## Cu16HgO24Sr7 (Pmm2)
r2SCAN+U results
maximum magnetic moment on an individual atom: 0.59 μB
net magnetization: 0.00 T
magnetic energy difference ΔE = E_other − EFM (lowest-energy other order): -158 meV per magnetic atom

## Nb3O20Ru7 (P2/c)
DFT (r2SCAN) results
remark: the magnetic order is undecided
maximum magnetic moment on an individual atom: 0.71 μB
net magnetization: 0.07 T
Fermi-level spin polarization magnitude: 6 %

## As4Mn5 (P-43m)
DFT (r2SCAN) results
maximum magnetic moment on an individual atom: 3.97 μB
net magnetization: 0.94 T
Fermi-level spin polarization magnitude: 59 %

## CaIrO3 (Pnma)
DFT (r2SCAN) results
maximum magnetic moment on an individual atom: 0.46 μB
net magnetization: 0.20 T
Fermi-level spin polarization magnitude: 82 %
magnetic energy difference ΔE = E_other − EFM (lowest-energy other order): 6 meV per magnetic atom
experiment: CaIrO3 (Cmcm): saturation moment per atom 0.008 μB (polycrystal, 5 K, SQUID magnetometry)

## BaO4Pt2 (P-1)
DFT (r2SCAN) results
maximum magnetic moment on an individual atom: 0.23 μB
net magnetization: 0.01 T
Fermi-level spin polarization magnitude: 24 %
magnetic energy difference ΔE = E_other − EFM (lowest-energy other order): -7 meV per magnetic atom

## F32Ge7Hf3SiTc (Pm)
r2SCAN+rVV10 results
remark: the magnetic order is undecided
maximum magnetic moment on an individual atom: 3.46 μB
net magnetization: 0.09 T
magnetic energy difference ΔE = E_other − EFM (lowest-energy other order): 0.0 meV per magnetic atom

## Cr3Ru2Ge2 (P4/mmm)
DFT (r2SCAN) results
remark: the magnetic order is undecided
maximum magnetic moment on an individual atom: 2.59 μB
net magnetization: 0.27 T
Fermi-level spin polarization magnitude: 71 %
magnetic energy difference ΔE = E_other − EFM (lowest-energy other order): -200 meV per magnetic atom

## Hf5P10U4 (P-1)
DFT (r2SCAN) results
maximum magnetic moment on an individual atom: 2.06 μB
net magnetization: 0.00 T
Fermi-level spin polarization magnitude: 0.00 %
magnetic energy difference ΔE = E_other − EFM (lowest-energy other order): -13 meV per magnetic atom

## Eu4Hf13N21 (C2/m)
DFT (r2SCAN) results
remark: the magnetic order is undecided
maximum magnetic moment on an individual atom: 6.21 μB
net magnetization: 0.60 T
Fermi-level spin polarization magnitude: 96 %
magnetic energy difference ΔE = E_other − EFM (lowest-energy other order): 0.0 meV per magnetic atom

## NiS49Ta24 (Cm)
DFT (r2SCAN) results
remark: the magnetic order is undecided
maximum magnetic moment on an individual atom: 0.36 μB
net magnetization: 0.02 T
Fermi-level spin polarization magnitude: 11 %

## ClGaNiS2 (Cc)
r2SCAN+rVV10 results
maximum magnetic moment on an individual atom: 1.49 μB
net magnetization: 0.00 T
magnetic energy difference ΔE = E_other − EFM (lowest-energy other order): -1 meV per magnetic atom

## Hf2MnN4 (Fd-3m)
DFT (r2SCAN) results
maximum magnetic moment on an individual atom: 2.78 μB
net magnetization: 0.41 T
Fermi-level spin polarization magnitude: 100 %
magnetic energy difference ΔE = E_other − EFM (lowest-energy other order): 28 meV per magnetic atom

## BaLa7Sb6 (P2_1)
r2SCAN+rVV10 results
remark: the magnetic order is undecided
maximum magnetic moment on an individual atom: 0.21 μB
net magnetization: 0.08 T
Fermi-level spin polarization magnitude: 4 %
magnetic energy difference ΔE = E_other − EFM (lowest-energy other order): 1 meV per magnetic atom

## Ca2O16RbTh2Ti4V (C2/c)
DFT (r2SCAN) results
maximum magnetic moment on an individual atom: 1.30 μB
net magnetization: 0.00 T
magnetic energy difference ΔE = E_other − EFM (lowest-energy other order): -16 meV per magnetic atom

## Cs3N8Si2W2 (Pmm2)
DFT (r2SCAN) results
remark: the magnetic order is undecided
maximum magnetic moment on an individual atom: 0.23 μB
net magnetization: 0.04 T
Fermi-level spin polarization magnitude: 66 %
magnetic energy difference ΔE = E_other − EFM (lowest-energy other order): 2 meV per magnetic atom

## BaCo2(AsO4)2 (R-3)
DFT (r2SCAN) results
remark: the magnetic order is undecided
maximum magnetic moment on an individual atom: 2.57 μB
net magnetization: 0.41 T
magnetic energy difference ΔE = E_other − EFM (lowest-energy other order): 0.0 meV per magnetic atom
experiment: ordered moment 2.9 μB (single crystal, for Co, 4.2 K, helimagnetic, moments in (001) plane, neutron diffraction)

## NiSb2O4 (P42/mbc)
r2SCAN+U results
maximum magnetic moment on an individual atom: 1.70 μB
net magnetization: 0.00 T
magnetic energy difference ΔE = E_other − EFM (lowest-energy other order): -6 meV per magnetic atom

## AsLa3N (Pnma)
DFT (r2SCAN) results
remark: the magnetic order is undecided
maximum magnetic moment on an individual atom: 0.19 μB
net magnetization: 0.10 T
Fermi-level spin polarization magnitude: 17 %

## Cu16Nb12O48Ta3W (Cm)
DFT (r2SCAN) results
remark: the magnetic order is undecided
maximum magnetic moment on an individual atom: 0.28 μB
net magnetization: 0.01 T

## Ni14ScSi (P4/mmm)
DFT (r2SCAN) results
maximum magnetic moment on an individual atom: 0.90 μB
net magnetization: 0.50 T
Fermi-level spin polarization magnitude: 70 %
magnetic energy difference ΔE = E_other − EFM (lowest-energy other order): 5 meV per magnetic atom

## Ir2Mn3Sb3 (Imm2)
DFT (r2SCAN) results
maximum magnetic moment on an individual atom: 4.03 μB
net magnetization: 0.81 T
Fermi-level spin polarization magnitude: 4 %
magnetic energy difference ΔE = E_other − EFM (lowest-energy other order): 10 meV per magnetic atom

## Co2(TeO3)F2 (Pnma)
r2SCAN+U results
maximum magnetic moment on an individual atom: 2.62 μB
net magnetization: 0.00 T
magnetic energy difference ΔE = E_other − EFM (lowest-energy other order): -9 meV per magnetic atom

## Ca5O24Re6 (C2)
DFT (r2SCAN) results
remark: the magnetic order is undecided
maximum magnetic moment on an individual atom: 0.32 μB
net magnetization: 0.10 T
Fermi-level spin polarization magnitude: 100 %
magnetic energy difference ΔE = E_other − EFM (lowest-energy other order): 0.5 meV per magnetic atom

## CoNi5 (P-6m2)
DFT (r2SCAN) results
maximum magnetic moment on an individual atom: 2.02 μB
net magnetization: 1.02 T
Fermi-level spin polarization magnitude: 77 %
magnetic energy difference ΔE = E_other − EFM (lowest-energy other order): 16 meV per magnetic atom

## LaPd3Si2 (Imma)
DFT (r2SCAN) results
maximum magnetic moment on an individual atom: 0.10 μB
net magnetization: 0.03 T
Fermi-level spin polarization magnitude: 1 %
magnetic energy difference ΔE = E_other − EFM (lowest-energy other order): 10 meV per magnetic atom

## SiTi2 (Fddd)
DFT (r2SCAN) results
maximum magnetic moment on an individual atom: 0.21 μB
net magnetization: 0.01 T
Fermi-level spin polarization magnitude: 12 %

## BCo35O36 (Pm)
r2SCAN+U results
remark: the magnetic order is undecided
maximum magnetic moment on an individual atom: 2.47 μB
net magnetization: 0.00 T
Fermi-level spin polarization magnitude: 0.00 %
magnetic energy difference ΔE = E_other − EFM (lowest-energy other order): -55 meV per magnetic atom

## BF5Ni (I-4)
r2SCAN+U+rVV10 results
remark: the magnetic order is undecided
maximum magnetic moment on an individual atom: 1.75 μB
net magnetization: 0.31 T
magnetic energy difference ΔE = E_other − EFM (lowest-energy other order): 0.0 meV per magnetic atom

## MoO4PbSb (P4_2/m)
r2SCAN+U+rVV10 results
maximum magnetic moment on an individual atom: 1.69 μB
net magnetization: 0.00 T
magnetic energy difference ΔE = E_other − EFM (lowest-energy other order): -84 meV per magnetic atom

## NiO4V2 (Imma)
DFT (r2SCAN) results
maximum magnetic moment on an individual atom: 1.50 μB
net magnetization: 0.32 T
Fermi-level spin polarization magnitude: 100 %
magnetic energy difference ΔE = E_other − EFM (lowest-energy other order): -115 meV per magnetic atom

## F3Nb10S18 (P3m1)
r2SCAN+rVV10 results
remark: the magnetic order is undecided
maximum magnetic moment on an individual atom: 0.29 μB
net magnetization: 0.02 T
Fermi-level spin polarization magnitude: 54 %

## Al2MnSi (P6_3/mmc)
DFT (r2SCAN) results
maximum magnetic moment on an individual atom: 0.80 μB
net magnetization: 0.00 T
Fermi-level spin polarization magnitude: 0.00 %
magnetic energy difference ΔE = E_other − EFM (lowest-energy other order): -12 meV per magnetic atom